Computed values

ordered AlAs0.8Sb0.2 (#119) by GFN1-xTB (tight binding) -> lowest optical phonon frequency at Γ (imaginary shown as negative) -33.48 cm-1
yttrium scandium gold germanide YScAu2Ge2 (#156) by hybrid DFT (HSE06) -> computed VBM–CBM gap 0.0 eV
WMoIrAl (Pmmm) by PET-OMat-S (machine-learned potential) -> lowest optical phonon frequency at Γ (imaginary shown as negative) 49.58 cm-1
Mg6SO3Se2 (P1) by SCAN+rVV10 -> computed VBM–CBM gap 2.3 eV
barium manganese germanide BaMnGe (#129), -2% biaxial strain in the (100) plane by DFT-PBEsol (remark: doubtful: this method may have relaxed the cell to another structure than the given one) -> average volume per atom 26 Å³ per atom [experimental value: unstrained BaMnGe (P4/nmm): volume 26.93 Å³/atom (diffraction)]
BaAl2Ge2O8 (P-3) by DD-RSH-CAM -> computed direct band gap 8.732 eV
GaAl2P2Sb (#119) by DD-RSH-CAM -> computed direct band gap 1.733 eV
titanium zinc arsenide Ti6Zn2As (#189) by PET-OMAD-S (machine-learned potential) -> formation energy from the elements -0.4 eV/atom